Within hybrid DFT (HSE06), NbMo2ReS8 (space group No. 156) (remark: doubtful: the k-mesh, or the interpolation on it, may be too coarse) is found to have a largest on-site spin moment of 0.759 μ_B.

Within DFT (PBE), KLiHI (space group No. 99) (+3% biaxial strain in the (100) plane, other dimensions held) is found to have an average nearest-neighbour interatomic distance of 2.434 angstrom, a shortest bond length from K to its first coordination sphere of 2.968 angstrom and a largest K–ligand distance in the first coordination shell of 2.968 angstrom.

La2FeTiO6 (space group No. 123) was studied in DFT (PBE), where its ⟨d⟩ from the Ti site to its 6 NNs equals 1.943 angstrom.

CdIn4As4S (space group No. 160) (+1.5% biaxial strain in the (10-10) plane) was studied in DFT (r2SCAN), where its atomic volume equals 28 Å3/atom.

Zr2S3Se (space group Cm) was studied in r²SCAN+rVV10 (remark: doubtful: it includes the strain energy of another functional's geometry), where its E_form equals -1.6 eV/atom.

NiCu7 (space group No. 65) was studied in MACE-MPA-0 (machine-learned potential), where its G_H equals 50.64 GPa and its E_Hill equals 135.2 GPa.

Li3P (space group No. 191) was studied in PET-OMat-S (machine-learned potential), where its atomic volume equals 20 Å3/atom. Experimentally, Li3P (P63/mmc) has a volume of 14.63 Å³/atom (167 K, diffraction).

FeAu2Ni (space group P4/mmm) was studied in LAK (remark: not the ground state), where its calculated band gap equals 0.0 eV.